First-principles data

Cd2Hg3STe4 in Cm, -1.6% uniaxial strain along [010] by DFT-r2SCAN -> volume 33.1 Å³ per atom
NbAu2 in I4/mmm by MACE-MPA-0 (machine-learned potential) -> volume 17.9 Å³ per atom; vs measured: NbAu2 (P6/mmm): volume = 16.69 Å³/atom (diffraction)
GeSiC2 in P-4m2, at 2 GPa by DFT-PBEsol -> volume 11.0 Å³ per atom
AlHf2Ti in P4/mmm by DFT-r2SCAN -> lowest optical phonon at the zone centre (negative if imaginary) 89.65 cm⁻¹
AgSbTe2 in R-3m by PET-OMAD-S (machine-learned potential) (remark: without LO-TO splitting) -> highest zone-center phonon 147 cm⁻¹
Ti3WCu2 in P4/mmm by PET-MAD-S 1.6 (machine-learned potential) -> shear modulus (Hill average) 36.91 GPa, Young's modulus (Hill average) 101.5 GPa, elastic constant C11 164.7 GPa, elastic constant C12 137.6 GPa, elastic constant C13 117.6 GPa, elastic constant C33 150.1 GPa
Mg3Au3Ge in R-3m by PET-MAD-S 1.6 (machine-learned potential) (remark: without LO-TO splitting) -> highest zone-center phonon 284 cm⁻¹
half-Heusler BiRhTi by TPSSh -> theoretical band gap 1.32 eV